Task: estimate the PBEsol result for Ca₃LiTlO₄ [Cm].
Answer: V/N 16 Å³/atom

Q: What does PBEsol give for strontium aluminum niobate [P4/mmm]?
A: The V/N is 12 Å³/atom.

Task: estimate the PET-OMat-S (machine-learned potential) result for RuSrGe₃ [I4mm].
Answer: V/N 21 Å³/atom

In the lab, CuTe (Pmmn) shows a volume of 22.45 Å³/atom (diffraction).
Task: estimate the optPBE-vdW result for vulcanite CuTe [Pmmn].
Answer: V/N 24 Å³/atom

Q: What does PET-OMat-S (machine-learned potential) give for Ga5N3As2 [R3m]?
A: The V/N is 16 Å³/atom.

Task: estimate the PBEsol result for InSc₂Al [P4/mmm].
Answer: V/N 20 Å³/atom

Q: What does PBEsol give for PtNi3 [R-3m]?
A: The V/N is 12 Å³/atom.

Task: estimate the MACE-MPA-0+D3(BJ) (machine-learned potential) result for In3GaSe4 [R3m].
Answer: V/N 29 Å³/atom

Task: estimate the vdW-DF2 result for TaCuAg₂Te₄ [P4̄2m] (at 1.5 GPa).
Answer: V/N 32 Å³/atom

Task: estimate the r²SCAN result for AlCuLa [P6̄2m].
Answer: V/N 21 Å³/atom

Task: estimate the LDA result for CsI2 [C2/m] (-1% biaxial strain in the (100) plane).
Answer: V/N 47 Å³/atom

Task: estimate the mBEEF result for Cu₃YP [I4mm].
Answer: V/N 15 Å³/atom

Task: estimate the PET-OMAD-S (machine-learned potential) result for Sn₄SrSeS₄ [Imm2].
Answer: V/N 25 Å³/atom

Q: What does AM05 give for K2NiF4-type Rb2MgF4 [I4/mmm] (+3% uniaxial strain along [100])?
A: The V/N is 17 Å³/atom.

Q: What does CHGNet 0.3.0 (machine-learned potential) give for PdK₂Se₂ [Immm]?
A: The V/N is 29 Å³/atom.

Task: estimate the MS2 result for ZrAl3-type InPd₃.
Answer: V/N 16 Å³/atom

Q: What does BLYP give for Ga₂Ni₂MgLa [P3̄m1]?
A: The V/N is 19 Å³/atom.

Q: What does LDA give for ZrGaSe [P4/nmm]?
A: The V/N is 18 Å³/atom.

Q: What does MACE-MPA-0+D3(BJ) (machine-learned potential) give for PtLaI [P3̄m1]?
A: The V/N is 32 Å³/atom.

Task: estimate the r2SCAN+D3(BJ)-ATM+SOC result for HfTeHBr [R3m].
Answer: V/N 21 Å³/atom

Task: estimate the MACE-MPA-0 (machine-learned potential) result for Ga₂La₃ [I4/mmm] (remark: doubtful: it relaxed to a cell whose proportions differ from the given one's by over 8%).
Answer: V/N 29 Å³/atom

Q: What does rVV10 give for AgCaSeCl [R3̄m]?
A: The V/N is 25 Å³/atom.

In experiments on Nb (Im-3m), the volume is 17.98 Å³/atom (diffraction).
Task: estimate the TM result for niobium metal [Fddd].
Answer: V/N 18 Å³/atom

Task: estimate the r²SCAN result for TiTlCsF₆ [P312].
Answer: V/N 22 Å³/atom